{"compound": "Ba2MnP2O8", "space_group": "C2/m", "system": "-1.6% biaxial strain in the (001) plane", "method": "HSE", "net spin moment [μB/atom]": 0.38}
{"compound": "Al₂CoHf₂Ir₂Ni", "space_group": "#115", "system": "under uniaxial strain of +2% in the [100] direction, other dimensions fixed", "method": "GGA-PBEsol", "net spin moment [μB/atom]": 0.13}
{"compound": "Fe₄GaOs₂Sn", "space_group": "#38", "system": "under biaxial strain of +1.2% in the (010) plane", "method": "LDA", "net spin moment [μB/atom]": 1.15}
{"compound": "BiCeORu", "space_group": "#129", "method": "r2SCAN+SOC", "net spin moment [μB/atom]": 0.24}
{"compound": "KSmO2", "space_group": "R-3m", "method": "r²SCAN", "net spin moment [μB/atom]": 1.25}
{"compound": "LuNiO3", "space_group": "Pnma", "system": "+6.75% shear strain between [010] and [100]", "method": "HSE", "net spin moment [μB/atom]": 0.20}
{"compound": "B₆Mn₂Y", "space_group": "#71", "method": "TM", "net spin moment [μB/atom]": 0.25}
{"compound": "CFe₂NiZn", "space_group": "#123", "system": "up-up-down spin configuration", "method": "rMS-RPBEl", "net spin moment [μB/atom]": 0.33}
{"compound": "MnPb₄Se₂Te₃", "space_group": "#107", "system": "ε_biax = +2.4% in the (001) plane, all other strains zero", "method": "GGA-PBEsol", "remark": "not the ground state", "net spin moment [μB/atom]": 0.50}
{"compound": "CoGa₄Mn₃", "space_group": "#123", "method": "rSCAN", "net spin moment [μB/atom]": 0.97}
{"compound": "Co₄Ir₄W", "space_group": "#8", "method": "GGA-PBEsol", "net spin moment [μB/atom]": 0.20}
{"compound": "AgCrI₆Rb₂", "space_group": "#164", "method": "MS1", "net spin moment [μB/atom]": 0.30}
{"compound": "BiCr₂Te₆", "space_group": "#162", "method": "r2SCAN+rVV10", "net spin moment [μB/atom]": 0.54}
{"compound": "AlCrGa₂Rh₄", "space_group": "#123", "system": "3 GPa", "method": "GGA-PBEsol", "net spin moment [μB/atom]": 0.00}
{"compound": "F₄Ir", "space_group": "#43", "system": "under biaxial strain of +1% in the (100) plane", "method": "GGA-PBEsol", "net spin moment [μB/atom]": 0.20}
{"compound": "Ti5VFe6", "space_group": "Immm", "method": "r²SCAN", "remark": "doubtful", "net spin moment [μB/atom]": 0.07}
{"compound": "CrMo₂NPd", "space_group": "#123", "method": "WC", "net spin moment [μB/atom]": 0.09}
{"compound": "monoclinic NiO₄W", "system": "+4.5% uniaxial deformation along [010]", "method": "HSE", "net spin moment [μB/atom]": 0.33}
{"compound": "Ba₂FeO₆Ta", "space_group": "#123", "system": "under biaxial strain of -1.6% in the (001) plane", "method": "r2SCAN+rVV10", "remark": "not the ground state", "net spin moment [μB/atom]": 0.46}
{"compound": "Cu₅O₁₂V₄", "space_group": "#15", "method": "r2SCAN+rVV10", "net spin moment [μB/atom]": 0.14}
{"compound": "Al₃Co₄GaHg₄Rh₄", "space_group": "#215", "system": "3 GPa", "method": "GGA-PBEsol", "net spin moment [μB/atom]": 0.04}
{"compound": "Se₁₀Sn₃V₂", "space_group": "#164", "method": "HLE17", "net spin moment [μB/atom]": 0.13}
{"compound": "CaCoGe₂Ni", "space_group": "#119", "system": "ε_biax = -3% in the (001) plane, all other strains zero", "method": "LDA", "net spin moment [μB/atom]": 0.00}
{"compound": "Co₅IrSc₆", "space_group": "#65", "system": "+4.5% uniaxial deformation along [001]", "method": "GGA-PBEsol", "net spin moment [μB/atom]": 0.02}
{"compound": "FeGaMo", "space_group": "#44", "system": "spiral order, spins rotating in 120° steps", "method": "optB86b-vdW", "net spin moment [μB/atom]": 0.00}
{"compound": "C₄CoLi₃", "space_group": "#71", "method": "GGA-PBEsol", "net spin moment [μB/atom]": 0.02}
{"compound": "AgCMnSc₂", "space_group": "#123", "method": "LDA", "remark": "not the ground state", "net spin moment [μB/atom]": 0.00}
{"compound": "MgNi2O5", "space_group": "Cmcm", "system": "spins ferromagnetic", "method": "GGA-PBEsol", "net spin moment [μB/atom]": 0.26}
{"compound": "CeSi", "space_group": "#62", "system": "+1.6% uniaxial deformation along [010]", "method": "rMS-RPBEl", "net spin moment [μB/atom]": 0.50, "expt.": "unstrained CeSi (orthorhombic FeB-type, Pnma): saturation moment per atom = 0.875 μB (single crystal)"}
{"compound": "CrGaIrRu", "space_group": "#160", "system": "under uniaxial strain of +2% in the [1-100] direction, other dimensions fixed", "method": "HSE", "net spin moment [μB/atom]": 0.00}
{"compound": "Fe₂Ni₃Pt₅", "space_group": "#12", "method": "r²SCAN", "net spin moment [μB/atom]": 1.05}
{"compound": "MnNaO₅P", "space_group": "#2", "system": "under +1.5% shear between [001] and [010]", "method": "r²SCAN", "net spin moment [μB/atom]": 0.00}